Computed values

With DFT (LDA), we obtain for CrTiCN (P4/mmm) (-2% uniaxial strain along [100]) (remark: not the ground state) an atomic volume of 8.7 Å³/atom.

Calculations on antimony trisulfide (Pnma, no. 62) with PET-OMAD-S+D3(BJ) (machine-learned potential) yield an atomic volume of 21.8 Å³/atom. In experiments on Sb2S3 (Pnma), the volume is 24.25 Å³/atom (173 K, diffraction).

Calculations on Mg14LiSbO16 (P4/mmm, no. 123) (+1.5% biaxial strain in the (110) plane) with PET-OMAD-S (machine-learned potential) yield an atomic volume of 10.1 Å³/atom.

With WC, we obtain for Ga3InN2As2 (Pm, no. 6) (+0.75% biaxial strain in the (001) plane) an atomic volume of 18.0 Å³/atom.

With PBE+D3(BJ), we obtain for ReSSe (P-6m2) an atomic volume of 17.9 Å³/atom.

Calculations on WTeO6 (Fm-3m, no. 225) with MACE-MPA-0 (machine-learned potential) yield an atomic volume of 14.1 Å³/atom.

Calculations on post-perovskite calcium iridate with DFT (LDA) (remark: doubtful) yield an atomic volume of 10.8 Å³/atom. When it is measured, the volume is 11.31 Å³/atom (293 K, diffraction).

With Stillinger-Weber (force field), we obtain for ordered Cd0.5Zn0.5S (P-4m2, no. 115) (+0.5% biaxial strain in the (110) plane) an atomic volume of 22.3 Å³/atom.